Computed values

According to r2SCAN meta-GGA, CuZn2AlO4 (No. 121) has a volume of 11.3 Å³ per atom. According to r²SCAN+U, La4MgMo2O12 (No. 2) has a volume of 13.6 Å³ per atom. According to r²SCAN+rVV10, Sr2ZnAsP (Pmmn) has a volume of 25.8 Å³ per atom. According to r²SCAN+U, BaSr3Ti4O12 (P4/mmm) has a volume of 12.2 Å³ per atom. According to r2SCAN meta-GGA, V32C15N (No. 5) (no spin) has a volume of 10.8 Å³ per atom. According to r2SCAN meta-GGA, Ta2N (P-3m1) has a volume of 13.3 Å³ per atom. According to r²SCAN+U, Cu2InO4 (No. 88) has a volume of 10.3 Å³ per atom. At the r2SCAN meta-GGA level, ThCu4Al8 (No. 139) shows a volume of 15.4 Å³ per atom. According to r²SCAN+rVV10, V6PtGa (No. 200) has a volume of 13.5 Å³ per atom. According to r2SCAN meta-GGA, Ca2ZnTeO6 (No. 14) has a volume of 11.8 Å³ per atom. According to r²SCAN+rVV10, CsScS2 (No. 166) has a volume of 25.5 Å³ per atom. According to r²SCAN+U, Na2CoGeO4 (No. 7) has a volume of 13.3 Å³ per atom. In the lab, it shows a volume of 13.38 Å³/atom (diffraction).